Computed values

C$_4$H$_6$N$_6$O$_3$ in C2/c; DFT-LDA; theoretical smallest direct gap: 2.183 eV
Ac$_2$SeTeF$_2$ in P$\bar{3}$m1; DFT (PBEsol); theoretical smallest direct gap: 1.365 eV
As$_2$Se$_3$ in C2/m; HSE06+D3; theoretical smallest direct gap: 1.141 eV [experiment: As2Se3 (phase not stated): smallest direct gap = 2.0 eV (single crystal, 300 K, optical absorption)]
BaHOBr in P63mc, on the lattice of SrHOBr; HSE06 hybrid DFT; theoretical smallest direct gap: 6.319 eV
ZrTiO$_4$ in I4$_1$md, at 12 GPa; DFT (PBEsol); theoretical smallest direct gap: 2.617 eV [experiment: ZrTiO4 (alloy, Pbcn) at ambient pressure: band gap = 3.65 eV (diffuse reflectance at room temperature)]
SrCu$_2$TiS$_4$ in I222, at 3 GPa; evGW@r²SCAN; theoretical smallest direct gap: 1.194 eV
Ag$_3$PS$_4$ in Pmn2$_1$, under +6.75% shear between [001] and [010]; B3LYP; theoretical smallest direct gap: 2.590 eV [experiment: unstrained Ag3PS4 (Pmn21): band gap = 2.43 eV (powder, diffuse reflectance)]
C$_6$H$_6$IAs in P2$_1$/m; r²SCAN-L; theoretical smallest direct gap: 2.711 eV
In$_7$P$_4$As$_3$ in R3m, ordering with R3m symmetry, 29% of pairs unlike; GW (G₀W₀@r²SCAN); theoretical smallest direct gap: 0.758 eV
MgZnHg$_2$Te$_4$ in I$\bar{4}$2m, +3% equibiaxial strain in (001), other strain components zero; HSE06 hybrid DFT; theoretical smallest direct gap: 0.955 eV; energy relative to the unstrained cell: 15.51 meV/atom; mean in-plane stress, positive in tension: 2.378 GPa
Ba3Ti2O3S4 in P63; HSEsol; theoretical smallest direct gap: 2.078 eV
LaSc3O6 in Imm2, +1% biaxial strain in the (010) plane; DFT (PBEsol); theoretical smallest direct gap: 3.530 eV
CsSe$_3$ in P$\bar{1}$, +0.8% axial strain in the [001] direction; HSE06 hybrid DFT; theoretical smallest direct gap: 1.854 eV
LaYO$_3$ in R$\bar{3}$, +0.75% isotropic strain within the (11$\bar{2}$0) plane; DD-PBE0; theoretical smallest direct gap: 6.664 eV
W$_3$MoSe$_2$Te$_6$ in P3m1; HSE12; theoretical smallest direct gap: 0.733 eV
CH$_3$SiNO in Pnma, at 6 GPa; GW (G₀W₀@HSE06); theoretical smallest direct gap: 8.692 eV
Zn$_3$STe$_2$ in P3m1, -0.5% axial strain in the [1$\bar{1}$00] direction; GLLB-SC; theoretical smallest direct gap: 0.765 eV
Al$_5$Sb$_3$Te$_3$ in Pmm2, +1.5% isotropic strain within the (001) plane; DD-RSH-CAM; theoretical smallest direct gap: 1.497 eV
Cu$_3$NbSe$_3$Te in R3m; DFT (PBEsol); theoretical smallest direct gap: 1.631 eV
C$_4$H$_4$TlI$_3$N$_2$ in P$\bar{1}$; HSE06+D3(BJ); theoretical smallest direct gap: 2.969 eV; hole mass (harmonic mean over directions): 2.459 m_e
In$_3$Al$_5$P$_6$As$_2$ in R3m; AM05; theoretical smallest direct gap: 1.111 eV
Sn$_2$GeSeTe$_2$ in P3m1, -1% isotropic strain within the (0001) plane; HSE06 hybrid DFT; theoretical smallest direct gap: 0.579 eV; energy relative to the unstrained cell: 1.435 meV/atom; mean in-plane stress, positive in tension: -0.777 GPa
CH$_4$N$_2$S in P2$_1$/c; HSE06+D3; theoretical smallest direct gap: 5.650 eV
SbIn$_3$S$_4$Te$_2$ in Cm, -1.6% axial strain in the [001] direction; HSE06 hybrid DFT; theoretical smallest direct gap: 2.301 eV
InAl5P2As4 in Cm, on the lattice of InAl5P2Sb4; DFT (PBEsol); theoretical smallest direct gap: 0.545 eV
Ga$_4$BP$_5$ in I$\bar{4}$m2; LAK; theoretical smallest direct gap: 1.275 eV
Sn3Zr2SSe9 in P3m1, +3% uniaxial strain along [11-20]; HSE06+D3; theoretical smallest direct gap: 1.604 eV; energy relative to the unstrained cell: 7.010 meV/atom; uniaxial stress, positive in tension: 2.828 GPa
OsAsSe in P2$_1$/c; HSE06 hybrid DFT; theoretical smallest direct gap: 2.021 eV; hole mass (harmonic mean over directions): 1.112 m_e
titanite-type CaGe$_2$O$_5$ in C2/c, at 16 GPa; GLLB-SC; theoretical smallest direct gap: 6.247 eV
Zn$_5$SeTe$_4$ in I$\bar{4}$m2; WC; theoretical smallest direct gap: 0.996 eV
Na$_2$H$_4$InO$_4$Br in P4/nmm, in the Na$_2$H$_4$InO$_4$Cl lattice; GW (G₀W₀@r²SCAN); theoretical smallest direct gap: 6.118 eV
CdBe$_4$S$_3$Te$_2$ in Imm2; HSE06 hybrid DFT; theoretical smallest direct gap: 2.099 eV